Calculated properties

orthorhombic La₂MgZrSe₆ (space group No. 58), no spin / r²SCAN / cell volume per atom: 24.6 Å³/atom
monoclinic CsFeO₂ (space group No. 4) / r²SCAN / cell volume per atom: 20.1 Å³/atom
V2MoO8 (space group Pmmn) / r2SCAN+rVV10 / net magnetization: 0.00 Bohr magnetons per atom
orthorhombic MgSiO₃ (space group No. 70) / r²SCAN / clamped-ion permittivity ε∞ computed with the r2SCAN functional: 2.86 [experiment: MgSiO3 (Pbca): electronic permittivity 2.76 (along a, 60 K, polarised infrared reflectance)]
triclinic SnC (space group No. 2) / r2SCAN+rVV10 / cell volume per atom: 18.5 Å³/atom
monoclinic SrPtAs₂O₅ (space group No. 14) / r²SCAN / cell volume per atom: 15.8 Å³/atom
(210) cubic Mn₂TiGe surface (space group No. 225) / r2SCAN+rVV10 / surface energy σ: 1.84 J/m^2
TiNb2O6 (space group P321), (11-21) surface / r²SCAN / surface energy σ: 1.07 J/m^2
cubic Ba₃Cu₃Ge₂₀ (space group No. 223) / r²SCAN / theoretical density: 5.72 g/cm3 / energy relative to the most stable decomposition products: 64 meV per atom / cohesive energy of the solid: 3.85 eV per atom / DOS(EF): 0.36 per eV per atom
TiN2O6 (space group P1) / r2SCAN+U+rVV10 / formation energy per atom: -1.26 eV per atom
orthorhombic BiGaO₃ (space group No. 38) / r²SCAN / net magnetization: 0.00 Bohr magnetons per atom
orthorhombic ScGa₂N₃ (space group No. 44) / r²SCAN / calculated band-gap energy: 0.57 eV
cubic PdTe₂ (space group No. 205) / r²SCAN / net magnetization: 0.00 Bohr magnetons per atom
NaLi3Mo2Tc2O12 (space group Pn-3) / r²SCAN / net magnetization: 0.00 Bohr magnetons per atom
Mn3ReN4 (space group P-43m) / r²SCAN / formation energy per atom: -0.42 eV per atom
tetragonal SrZrSi (space group No. 129) / r²SCAN / formation energy per atom: -0.46 eV per atom
cubic Ag₃(SeO₄)F (space group No. 215) / r²SCAN / theoretical density: 6.07 g/cm3 / energy relative to the most stable decomposition products: 18 meV per atom / cohesive energy of the solid: 3.24 eV per atom
rhombohedral CaSn₄ (space group No. 166) / r²SCAN / formation energy per atom: -0.26 eV per atom
CaMnO3 (space group Pnma) / r²SCAN / cell volume per atom: 10.2 Å³/atom
(100) L10 FePt surface / r²SCAN / surface energy σ: 2.26 J/m^2
monoclinic GaSiO₂(BO₃) (space group No. 14) / r²SCAN / theoretical density: 3.04 g/cm3 / energy relative to the most stable decomposition products: 79 meV per atom / cohesive energy of the solid: 6.01 eV per atom
ScMoFeRu3Ga2 (space group Cmme), (010) surface / PBEsol / surface energy σ: 2.20 J/m^2
trigonal Pr₂PtGeRu₂O₁₂ (space group No. 149) / r2SCAN+rVV10 (remark: 4f moments left out) / net magnetization: 0.00 Bohr magnetons per atom
monoclinic B₂O₂S (space group No. 8) / r2SCAN+rVV10 / formation energy per atom: -1.82 eV per atom